{"compound": "Ti4N3", "space_group": "Cmmm", "method": "MACE-MPA-0 (machine-learned potential)", "bulk modulus K [GPa]": 203}
{"compound": "AgAu₂Mg₃", "space_group": "No. 123", "method": "r²SCAN", "heat of formation [eV atom⁻¹]": -0.48}
{"compound": "cubic manganese hexafluorozirconate", "space_group": "No. 225", "method": "r²SCAN", "largest on-site spin moment [μB]": 4.444}
{"compound": "Y3ScC2Te2", "space_group": "P3m1", "method": "HSE", "calculated E_gap [eV]": 0.00}
{"compound": "magnesium peroxide", "space_group": "No. 71", "method": "GGA-PBEsol", "volume [Å³/atom]": 9.5}
{"compound": "VRb₂Cl₃F", "space_group": "No. 71", "method": "SCAN+rVV10", "remark": "not the ground state", "magnetization M [μ_B/atom]": 0.43}
{"compound": "Cu3AuAg8", "space_group": "C2/m", "method": "MACE-MPA-0 (machine-learned potential)", "Debye temperature (elastic) [K]": 208.0}
{"compound": "Mg₃BeSe₄", "space_group": "No. 160", "method": "r²SCAN", "heat of formation [eV atom⁻¹]": -1.26}
{"compound": "FeCuC5N6O", "space_group": "I4mm", "system": "+2.4% biaxial strain in the (001) plane, other dimensions held", "method": "WC", "magnetization M [μ_B/atom]": 0.07}
{"compound": "MgSrSe₄", "space_group": "No. 23", "method": "DD-RSH-CAM", "calculated E_gap [eV]": 2.16}
{"compound": "TaPd", "space_group": "P4/mmm", "method": "WC", "lowest optical phonon frequency at Γ (imaginary shown as negative) [1/cm]": 126.6}
{"compound": "Ca₃SiF₂", "space_group": "No. 63", "method": "PET-MAD-S 1.6 (machine-learned potential)", "arithmetic mean of the Voigt and Reuss shear moduli [GPa]": 24.46, "E_Hill [GPa]": 62.39, "VRH Poisson's ratio": 0.275, "longitudinal wave velocity of the polycrystalline aggregate [km s⁻¹]": 5.750, "aggregate shear-wave velocity VS [km s⁻¹]": 3.201, "Debye temperature (elastic) [K]": 381.1}
{"compound": "potassium niobate", "space_group": "No. 38", "method": "RPA@r2SCAN", "remark": "doubtful: it includes the strain energy of another functional's geometry", "heat of formation [eV atom⁻¹]": -2.69, "measured": "formation enthalpy = -1336 kJ/mol (orthorhombic perovskite, powder, 298 K, oxide melt solution calorimetry with thermochemical cycle)"}
{"compound": "In₂Pd₃W", "space_group": "No. 123", "method": "r²SCAN", "lowest optical phonon frequency at Γ (imaginary shown as negative) [1/cm]": 58.94}
{"compound": "In2SSe2", "space_group": "Imm2", "method": "r²SCAN", "electron effective mass [mₑ]": 0.17}
{"compound": "MoCa₂O₅", "space_group": "No. 5", "method": "r²SCAN", "remark": "without LO-TO splitting", "ω_max(Γ) [1/cm]": 818}
{"compound": "NiRuSrSi₂", "space_group": "No. 119", "method": "HSE", "density of states within about 0.2 eV of the Fermi energy [states/eV per atom]": 0.238}
{"compound": "CuRuTi₂", "space_group": "No. 123", "method": "SevenNet-0 (machine-learned potential)", "arithmetic mean of the Voigt and Reuss shear moduli [GPa]": 30.04, "E_Hill [GPa]": 85.26, "VRH Poisson's ratio": 0.419, "longitudinal wave velocity of the polycrystalline aggregate [km s⁻¹]": 5.412, "aggregate shear-wave velocity VS [km s⁻¹]": 2.020, "Debye temperature (elastic) [K]": 278.8}
{"compound": "BiSb₃SeTe₅", "space_group": "No. 6", "method": "r2SCAN+D3(BJ)", "Bi-site bond length averaged over the 6 nearest neighbours [Å]": 3.103}
{"compound": "GaYF₆", "space_group": "No. 148", "method": "RS-DDH+SOC", "calculated minimum vertical band gap [eV]": 12.35}
{"compound": "ordered Si₀.₁₂₅Ge₀.₈₇₅", "space_group": "No. 156", "method": "r²SCAN", "heat of formation [eV atom⁻¹]": 0.01}
{"compound": "cuprous oxide", "space_group": "No. 224", "method": "vdW-DF3-opt1", "calculated minimum vertical band gap [eV]": 0.612, "measured": "band gap = 2.1 eV (cuprite)"}
{"compound": "MoZnN₂", "space_group": "No. 194", "system": "biaxial ε∥ = +0.5%, (0001) plane", "method": "GGA-PBEsol", "E_strain [meV/atom]": 0.724, "mean in-plane stress σ∥ (positive = tensile) [GPa]": 3.218}
{"compound": "Ir2NiAg2", "space_group": "R-3m", "method": "optB88-vdW", "density of states within about 0.2 eV of the Fermi energy [states/eV per atom]": 0.946, "degree of spin polarisation around EF [%]": -11.47, "largest on-site spin moment [μB]": 0.213}